{"formula": "cubic VNiP (110)", "sg": "F-43m", "case": "slab thickness = 3.8 Å", "xc": "PET-OMat-S (machine-learned potential)", "surface energy [J/m²]": 1.40}
{"formula": "MoSi3C4", "sg": "P3m1", "case": "(11-20) surface, 6.2 Å film", "xc": "DFT-r2SCAN", "ionization energy [eV]": 4.69}
{"formula": "tetragonal Ba2MnFeO6", "sg": "P4/mmm", "xc": "DFT-PBEsol", "bulk modulus [GPa]": 159}
{"formula": "monoclinic AlB2N2P", "sg": "Cm", "case": "neutral vacant Al site, calculated in a cell of 36 atoms", "xc": "r2SCAN+D3(BJ)", "computed widest gap near the Fermi level [eV]": 0.425, "computed gap between filled and empty levels [eV]": 0.000}
{"formula": "orthorhombic IrPt2 (001)", "sg": "Immm", "case": "slab thickness = 4.2 Å", "xc": "DFT-PBE", "surface energy [J/m²]": 2.01}
{"formula": "rhombohedral ordered AlTe0.5Se0.5", "sg": "R3m", "case": "nanosheet, 4-layer", "xc": "PBE+D3(BJ)", "cleavage energy [J/m²]": 0.31}
{"formula": "orthorhombic Ge5Si", "sg": "Imm2", "xc": "DFT-PBE", "computed band gap [eV]": 0.35}
{"formula": "trigonal K2PtC2 (11-20)", "sg": "P-3m1", "case": "slab thickness = 7.6 Å", "xc": "vdW-DF-C09", "computed smallest direct gap [eV]": 0.446}
{"formula": "tetragonal lanthanum oxytelluride", "sg": "I4/mmm", "xc": "DFT-PBE", "lattice constant a [Å]": 4.143, "lattice constant c [Å]": 13.21, "density [g/cm³]": 6.406, "mean distance to the nearest neighbour [Å]": 2.637, "shortest distance between two atoms [Å]": 2.395, "experiment": "a = 4.123, c = 13.096 Å (X-ray diffraction)"}
{"formula": "WMoO6", "sg": "Pmn21", "case": "sheet, 2 layers", "xc": "DFT-PBE", "ionization energy [eV]": 8.09}
{"formula": "rhombohedral GeSb2STe3", "sg": "R3m", "case": "nanosheet, thickness 1 layer", "xc": "r2SCAN+rVV10", "remark": "doubtful", "electron affinity [eV]": 4.19}
{"formula": "bismuth selenide", "case": "Sb atom occupying a Se lattice site (3-fold site) in a sheet, 16.7% Sb-doped", "xc": "WC", "remark": "doubtful", "work function [eV]": 5.20}
{"formula": "rhombohedral ordered Sn0.25Si0.75", "sg": "R3m", "xc": "DFT-PBE", "lattice constant a [Å]": 4.073, "lattice constant c [Å]": 20.05, "density [g/cm³]": 3.511, "mean distance to the nearest neighbour [Å]": 2.432, "shortest distance between two atoms other than H [Å]": 2.360}
{"formula": "Ga4TeSeS2", "sg": "Cm", "case": "sheet, 2 layers", "xc": "r2SCAN+D3(BJ)", "remark": "doubtful", "ionization energy [eV]": 5.79}
{"formula": "Mo3CrN4", "sg": "P-6m2", "case": "(11-20) surface, 5.6 Å film", "xc": "DFT (LDA)", "remark": "doubtful: it includes the strain energy of another functional's geometry", "surface energy [J/m²]": 2.79}
{"formula": "monoclinic Zn2CdHg3Te6", "sg": "Cm", "xc": "MACE-MPA-0 (machine-learned potential)", "volume [Å³ per atom]": 34.4}
{"formula": "trigonal LiTi3Se6", "sg": "P-3m1", "case": "neutral vacant Se site (site 1 of 3), vs. pure elements, 30 atoms/cell", "xc": "rev-vdW-DF2", "remark": "doubtful: it includes the strain energy of another functional's geometry", "formation energy [eV]": 2.83}
{"formula": "orthorhombic ordered Sc0.6Al0.4N", "sg": "Immm", "xc": "DFT-PBEsol", "volume [Å³ per atom]": 10.2}
{"formula": "orthorhombic titanium monosilicide (010)", "sg": "Cmmm", "case": "slab thickness = 6.2 Å", "xc": "DFT-PBE", "work function [eV]": 3.58}
{"formula": "trigonal In6As5Sb", "sg": "P3m1", "case": "Cd atom occupying an In lattice site (site 2 of 6), 16.7% Cd-doped", "xc": "DFT-PBE", "remark": "doubtful", "net spin moment of the cell [μB]": 0.000, "largest spin moment on one atom [μB]": 0.000}
{"formula": "α-quartz silica", "case": "B atom occupying a Si lattice site, 1-in-9 replacement", "xc": "DFT (LDA)", "computed widest gap near the Fermi level [eV]": 5.602, "computed gap between filled and empty levels [eV]": 0.000, "experiment": "undoped SiO2 (α-quartz, P3121): band gap = 8.9 eV"}
{"formula": "cubic ZrW2", "sg": "Fd-3m", "case": "Sc atom occupying a Zr lattice site, 12.5% Sc-doped", "xc": "revTPSS", "density of states within about 0.4 eV of the Fermi level [states/eV per atom]": 0.537}
{"formula": "In2SeS", "sg": "Cm", "xc": "PBE+D3(BJ)", "hole mass (harmonic mean over directions) [m_e]": 0.189}
{"formula": "α-gallium", "case": "substitutional Pb impurity, +2.4% equibiaxial strain parallel to (100), Pb doping level 6.25%", "xc": "DFT-PBE", "density of states within about 0.4 eV of the Fermi level [states/eV per atom]": 0.282}
{"formula": "monoclinic CdMgMoWO8", "sg": "P2", "xc": "DFT-PBE", "formation energy [eV per atom]": -2.05}
{"formula": "trigonal ordered Cs0.5K0.5Br", "sg": "P-3m1", "xc": "HSE06@PBE", "computed smallest direct gap [eV]": 5.511}
{"formula": "monoclinic ordered Ta0.25Nb0.75P", "sg": "Pm", "xc": "DFT-r2SCAN", "density of states within about 0.4 eV of the Fermi level [states/eV per atom]": 0.567}
{"formula": "Pt3Ag", "sg": "Cmmm", "case": "neutral Pt vacancy (site 1 of 2), under +0.5% of biaxial strain in the (110) plane, 32-atom cell", "xc": "BLYP", "density of states within about 0.4 eV of the Fermi level [states/eV per atom]": 0.846}
{"formula": "tetragonal iron selenide", "sg": "P4/nmm", "case": "Sb atom occupying a Se lattice site, 25% Sb-doped", "xc": "rev-vdW-DF2", "mean distance from the doped site to its 4 nearest neighbours [Å]": 2.527}
{"formula": "monoclinic ordered Ga0.6Al0.4Sb", "sg": "Cm", "case": "neutral Sb-on-Ga antisite defect (site 1 of 3), calculated in a cell of 30 atoms", "xc": "DFT-PBEsol", "mean outward shift of the defect site's first shell of neighbours [Å]": 0.257, "largest shift of a host atom [Å]": 0.279}
{"formula": "CsCNS", "sg": "Pnma", "case": "(100) surface, 4.1 Å film", "xc": "PET-OMAD-S (machine-learned potential)", "surface energy [J/m²]": 0.08}
{"formula": "AlB2-type zirconium diboride", "case": "Cl atom occupying a B lattice site, 1-in-16 replacement", "xc": "optB88-vdW", "density of states within about 0.4 eV of the Fermi level [states/eV per atom]": 0.222}